{"compound": "Heusler Co2MnSn", "method": "BEEF-vdW", "volume [Å³/atom]": 13.6, "experiment": "volume = 13.57 Å³/atom (diffraction)"}
{"compound": "rhombohedral vanadium(III) chloride (VCl3)", "space_group": "R-3", "method": "revPBE+D3", "formation energy [eV/atom]": -1.30, "experiment": "formation enthalpy = -134 kcal/mol (BiI3 type, 298 K)"}
{"compound": "hexagonal Bi2Ge3O9", "space_group": "P63/m", "method": "r²SCAN+rVV10", "formation energy [eV/atom]": -1.70}
{"compound": "orthorhombic GaY", "space_group": "Cmcm", "method": "HSE06", "formation energy [eV/atom]": -0.75, "experiment": "formation enthalpy = -140 kJ/mol (powder, high-temperature direct synthesis calorimetry)"}
{"compound": "pyrite FeS2", "space_group": "Pa-3", "method": "BEEF-vdW", "bulk modulus [GPa]": 141, "experiment": "bulk modulus = 147.4 GPa (pyrite)"}
{"compound": "orthorhombic Ba3Ho2P4S16", "space_group": "Pbcn", "method": "MS2", "lattice constant a [Å]": 19.238, "lattice constant b [Å]": 10.337, "lattice constant c [Å]": 12.674, "experiment": "a = 19.088, b = 10.248, c = 12.565 Å (293 K, diffraction, on the paper's own axes)"}
{"compound": "K2Mg(CO3)2", "space_group": "R-3m", "method": "r²SCAN0", "volume [Å³/atom]": 11.8}
{"compound": "δ-titanium nitride", "method": "BLYP", "remark": "without LO-TO splitting", "highest zone-center phonon [cm-1]": 469}